CuNb₂Hf [P4/nmm, tetragonal] (spin-orbit: if heavy) was studied in Eliashberg theory (on r2SCAN's linear response, with PBEsol's spin-orbit correction), where its r2SCAN superconducting coherence length in the clean limit, including any spin-orbit correction equals 16 nm, its spread of the SC gap Δ(k) over the FS (r2SCAN, incl. any SOC correction) equals 47 % and its product λ⟨ω²⟩ of EPC constant and mean square phonon frequency in r2SCAN, with any SOC correction equals 305 meV².
Within r2SCAN+D4, TaSiTe [P4/nmm, tetragonal] is found to have a mass density of 8.80 g/cm^3, an energy above the lowest-energy combination of other phases of 57 meV/atom and a DOS at EF of 0.38 per eV per atom.
AlLi₂Na₃KAs₃ [P1̄, triclinic] was studied in hybrid DFT (HSE06), where its calculated E_gap equals 1.65 eV.
BN [F-43m] was studied in DFT (r2SCAN) (remark: without LO-TO splitting), where its highest-frequency Γ mode without LO–TO splitting equals 1044 cm^-1. In the lab, it shows a highest zone-centre phonon of 1056 cm⁻¹ (zinc blende (cubic), Raman scattering).
VTl₃Se₄(111) surface [Pnma, orthorhombic] was studied in DFT (r2SCAN), where its surface energy per unit area equals 0.14 J m⁻².
Within r2SCAN+rVV10, Zn₂P₂Se₆ [R3̄, rhombohedral] is found to have a calculated E_gap of 1.67 eV.
ZnHg₂Tl₂S₄ [C2/c, monoclinic] was studied in r2SCAN+rVV10, where its volume per atom equals 24.3 A^3/atom.
NbKN₂ [I4̄2d, tetragonal] was studied in SCAN, where its volume per atom equals 18.1 A^3/atom.
chalcopyrite AlCuS₂ [I4̄2d, tetragonal] (temperature: 300, mass of: Al, mass: 63.5) was studied in Boltzmann equation in the hybrid HSE06, with Al's mass set to 63.5, where its HSE06 Boltzmann-transport mean phonon thermal conductivity at 300 K with mass substitution on one element equals 7.80 W/m-K, its largest principal value of the HSE06 BTE lattice thermal conductivity tensor at 300 K after mass substitution on one element equals 8.05 W/m-K, its lowest directional κL at 300 K from the HSE06 phonon Boltzmann transport equation with one element's mass modified equals 7.67 W/m-K, its κL,max/κL,min at 300 K (HSE06 phonon BTE, mass of one element altered) equals 1.05, its mean lattice thermal conductivity κl at 300 K from HSE06 Boltzmann transport, with all elements monoisotopic and one assigned a different mass equals 7.84 W/m-K and its mean relative phonon linewidth at 300 K (BTE, HSE06, one element's mass changed) equals 3.23 %.
Within DFT (r2SCAN), Zn₂YPr₂Ca(102̄) surface [P2₁/m, monoclinic] is found to have a surface energy per unit area of 0.98 J m⁻².
The (101) surface of BaIrSi3 [I4mm] was studied in DFT (r2SCAN), where its surface energy per unit area equals 1.05 J m⁻².
MoWY₂B₈ [Pmc2₁, orthorhombic] (temperature: 300) was studied in DFT (r2SCAN), where its c-axis phonon thermal conductivity κph at T = 300 K (Boltzmann transport equation, r²SCAN meta-GGA) equals 34.23 W/m-K.
Within DFT (r2SCAN), orthorhombic AlLuO₃(121) surface is found to have a surface energy per unit area of 1.74 J m⁻².
Within DFT (r2SCAN), BiMg₂N [P6₃/mmc, hexagonal] is found to have a bulk modulus B of 76 GPa.
Within DFT (r2SCAN), GeB₄O₈ [C2, monoclinic] (temperature: 300) is found to have a c-axis phonon thermal conductivity κph at T = 300 K (Boltzmann transport equation, r²SCAN meta-GGA) of 31.16 W/m-K.
Ta₂SnO₆ [C2/c, monoclinic] (gap: G0W0) was studied in G0W0 from r2SCAN, where its calculated lowest direct QP bandgap (G0W0, before subtracting the exciton binding energy) equals 3.72 eV.
NiTi2O5 [Cmcm] was studied in r2SCAN+U, where its calculated direct band gap equals 2.52 eV.
Within r2SCAN+rVV10, NdPO₄ [I4₁/amd, tetragonal] is found to have a volume per atom of 13.0 A^3/atom. When NdPO4 (P21/c) is measured, the volume is 12.14 Å³/atom (diffraction).
VAl₂O₅ [C2/c, monoclinic] was studied in DFT (r2SCAN), where its mass density equals 4.19 g/cm^3, its energy above the lowest-energy combination of other phases equals 42 meV/atom and its crystal binding energy relative to isolated atoms equals 6.26 eV/atom.
BeHgTe₂ [Pmc2₁, orthorhombic] was studied in r2SCAN+rVV10, where its mass density equals 6.92 g/cm^3 and its crystal binding energy relative to isolated atoms equals 2.68 eV/atom.
Within hybrid DFT (HSE06), TiSi₂O₆ [C2/c, monoclinic] is found to have a formation enthalpy of -2.99 eV/atom.
Within hybrid DFT (HSE06), KNaCaSiS4 [Cc] is found to have a net magnetic moment μ of 0.00 μB per atom.
Within DFT (r2SCAN), Lu₃CaCO₃ [Pm3̄m, cubic] is found to have a net magnetic moment μ of 0.00 μB per atom.
Within r2SCAN+rVV10, Ba₂PI [R3̄m, rhombohedral] is found to have a formation enthalpy of -1.71 eV/atom.